[r2SCAN] monoclinic Rh2BiTe3 [P21]: density = 9.49 g/cm³, energy above competing phases = 22 meV/atom, cohesive energy = 3.75 eV/atom, states at Fermi level = 0.63 per eV per atom
[r2SCAN+U] triclinic VMn6Si11O30 [P-1]: energy of formation = -2.76 eV/atom
[r2SCAN+U] (100) tetragonal MnO surface [I-4m2], on: cation: adsorption energy of CO on a metal or metalloid ion = -0.55 eV
[r2SCAN+U] tetragonal V2O5 [P4122]: volume = 17.5 Å³/atom; vs lab value: V2O5 (Pmmn): volume 12.80 Å³/atom (292 K, diffraction)